Computed values

GGA-PBEsol predicts that La2AlSi (Pmc21) has a volume of 26.3 A^3/atom.
LDA (VWN) predicts that Zr2SnSe6 (P-3m1) has a calculated minimum vertical band gap of 0.879 eV.
HSE gives Na2SrSiO4 (I-42m) a largest normal-mode wavenumber at the simulation cell's Brillouin-zone center of 872.4 cm-1 and a hole effective mass (harmonic mean over directions) of 3.463 m0.
As measured, AgReO4 (I41/a) has a highest zone-centre phonon of 943 cm⁻¹ (powder, Raman). r²SCAN predicts that AgReO4 (I-4) (remark: without LO-TO splitting) has a highest optical phonon frequency at Γ of 976 cm-1.
r²SCAN predicts that B2PN (R3m) has an elastic constant C13 of 72.38 GPa, an elastic constant C33 of 633.2 GPa, an elastic constant C44 of 192.2 GPa, an isotropic Poisson ratio (VRH) of 0.164, an empirical Vickers hardness estimate of 29.40 GPa and a longitudinal wave speed c_L in a polycrystal of 12.42 km s⁻¹.
HSE gives Fe4Al3GaGe4 (I4mm) a longitudinal wave speed c_L in a polycrystal of 6.485 km s⁻¹, a transverse wave speed c_T in a polycrystalline solid of 3.800 km s⁻¹ and a θ_D from elastic constants of 520.7 K.
rVV10 gives Pt2Pd2Te6SeS (Cm) a bulk modulus K of 58 GPa.
r²SCAN gives Eu2O2Se (P-3m1) (remark: without LO-TO splitting) a highest optical phonon frequency at Γ of 405 cm-1.